vdW-DF-C09 gives Fe [I4/mmm, no. 139] (+2% biaxial strain in the (001) plane, other dimensions held) a computed band gap Eg of 0.0 eV. Experiment gives unstrained Fe (Im-3m) a band gap of 0 eV (a metal, no gap).

PBEsol predicts that TiSi3O8 [P3m1] (remark: doubtful) has a conduction-band effective mass of 4.38 m_e.

PBE+U predicts that SrFeB₃O₇ [Cmme, no. 67] has a net magnetic moment μ of 0.0 μ_B/atom.

PBE gives RuW₂NbO₈ [Cmmm, no. 65] (+4.5% uniaxial strain along [001], other dimensions held) (remark: doubtful) a DOS within ~0.4 eV of EF of 0.347 states/eV per atom.

PBEsol gives SrCaZr₂O₆ [Imm2, no. 44] a cell volume per atom of 13 Å³/atom.

rigid-ion Morse (force field) predicts that Ba₂ZrTiO₆ [Amm2, no. 38] (remark: doubtful) has a cell volume per atom of 14 Å³/atom.

PBE+D3(BJ) gives Ga₂SeS [P-6m2, no. 187] (-1.5% biaxial strain in the (0001) plane, other dimensions held) a minimum optical phonon frequency ω_min at the Γ point (imaginary modes negative) of 24.64 cm-1.

PBEsol predicts that ZrMoS5 [I4mm] (at 6 GPa) has a DOS within ~0.2 eV of EF of 0.453 states/eV per atom.

PW91 predicts that NaNbO₃ [R3m, no. 160] has a computed band gap Eg of 2.2 eV. In the lab, NaNbO3 (Pbcm) shows a band gap of 3.28 eV (approximate).

PET-OMat-S (machine-learned potential) predicts that Hg₂SSe [P3m1, no. 156] (remark: without LO-TO splitting) has a maximum zone-center phonon frequency (no LO-TO splitting) of 250 cm-1.

PBEsol predicts that an atomically thin sheet of MoW₂Se₆ has a minimum optical phonon frequency ω_min at the Γ point (imaginary modes negative) of 104.5 cm-1.

PET-OMAD-S (machine-learned potential) predicts that CdSrHg₂ [Fm-3m, no. 225] has a minimum optical phonon frequency ω_min at the Γ point (imaginary modes negative) of 60.07 cm-1.

GFN1-xTB (tight binding) gives GaAlP₂ [P-4m2, no. 115] (+1.5% biaxial strain in the (001) plane) a minimum optical phonon frequency ω_min at the Γ point (imaginary modes negative) of 83.97 cm-1.

MACE-MPA-0+D3(BJ) (machine-learned potential) predicts that HgZnS₂ [Cm, no. 8] (+1.5% uniaxial strain along [010]) has a cell volume per atom of 23 Å³/atom.

PBEsol gives GdRu₃ [Pm-3m, no. 221] a cell volume per atom of 16 Å³/atom.

r²SCAN gives TiWVN3 [Imm2] an enthalpy of formation of -1.0 eV atom⁻¹.

LDA gives cubic PbTiO₃ [Pm-3m, no. 221] an enthalpy of formation of -2.6 eV atom⁻¹. In the lab, PbTiO3 (macedonite, P4mm) shows a formation enthalpy of -1198.7 kJ/mol (298.15 K).

PBE predicts that RuO₂ [P4₂/mnm, no. 136] (-3.6% biaxial strain in the (001) plane) has a DOS within ~0.2 eV of EF of 0.502 states/eV per atom.

GW (G0W0@LDA) predicts that Sn₂S₃Se [P3m1, no. 156] has a computed Eg (direct) of 1.446 eV.

PBE predicts that Ba₃ZrSn₂O₉ [P4/mmm, no. 123] (+2.4% biaxial strain in the (001) plane, other dimensions held) has a conduction-band effective mass of 0.21 m_e.

SevenNet-l3i5 (machine-learned potential) predicts that W₂Pt [Fm-3m, no. 225] has a C11 of 172.6 GPa, a C12 of 293.1 GPa and a C44 of -112.0 GPa.

PBEsol predicts that Co₄B₃ [C2/c, no. 15] (-0.5% uniaxial strain along [100]) has a DOS within ~0.4 eV of EF of 0.918 states/eV per atom, an electron spin polarization in an energy window around EF of -18.59 %, a largest local spin magnetic moment μ_spin of 0.242 μ_B, a strain energy of 0.201 meV atom⁻¹ and a σ (uniaxial, tension positive) of -1.761 GPa.

PBEsol gives Na₂LuAgI₆ [Fm-3m, no. 225] an enthalpy of formation of -1.1 eV atom⁻¹.

HSE06@PBE gives GaPN₂O [Cm, no. 8] (-1.5% biaxial strain in the (001) plane) a computed band gap Eg of 5.7 eV.